| crystal | symmetry | case | functional | remark | result | experiment |
|---|---|---|---|---|---|---|
| Ti2RuAl3 | P6_3/mmc, no. 194 | - | r2SCAN | - | density of states within about 0.4 eV of the Fermi energy 0.822 states/eV per atom | - |
| BeIn2SiN4 | I-42m, no. 121 | - | HSE06 | - | harmonic mean of the directional hole effective masses 0.481 m_0 | - |
| ZnIn2SnO6 | R3 | Bi substituting for Sn, 1 in 7 | r²SCAN+rVV10 | doubtful: it includes the strain energy of another functional's geometry | ΔE_sub 3.0 eV | - |
| RuCu3Ni5 | Imm2, no. 44 | - | MACE-MPA-0 (machine-learned potential) | - | polycrystalline shear modulus in the Voigt-Reuss-Hill approximation 72.80 GPa; VRH-averaged elastic modulus E 191.2 GPa; Γ-point frequency of the computational cell's topmost phonon branch 229.5 1/cm; enthalpy of mixing ΔH_mix from the I4/mmm end members RuNi8 and RuCu8 34.41 meV atom⁻¹; Hill-averaged Poisson ratio 0.313; polycrystalline longitudinal sound velocity 5.376 km/s | - |
| hcp Ca | - | - | OFR2 | - | volume 42 Å³ per atom | Ca (Fm-3m): volume = 43.93 Å³/atom (298 K, diffraction) |
| ScIn4AlN6 | C2, no. 5 | neutral N vacancy (next to 3 In and 1 Sc), simulation box of 36 atoms | HSE06 | - | average nearest-neighbor outward relaxation at the defect site -0.075 angstrom; maximum displacement of a host atom from its unrelaxed position 0.178 angstrom | - |
| MgZr5Zn4 | P4/mmm | - | PET-OMat-S (machine-learned potential) | - | elastic stiffness constant C44 63.72 GPa; Hill-averaged Poisson ratio 0.350; polycrystalline longitudinal sound velocity 4.502 km/s; shear sound speed (polycrystalline) 2.164 km/s; Debye temperature from elastic wave velocities 270.1 K | - |
| La2HfO5 | C2/c, no. 15 | - | HSE06 | - | calculated maximum gap around the Fermi energy 4.878 eV; calculated HOMO-LUMO gap 4.878 eV | - |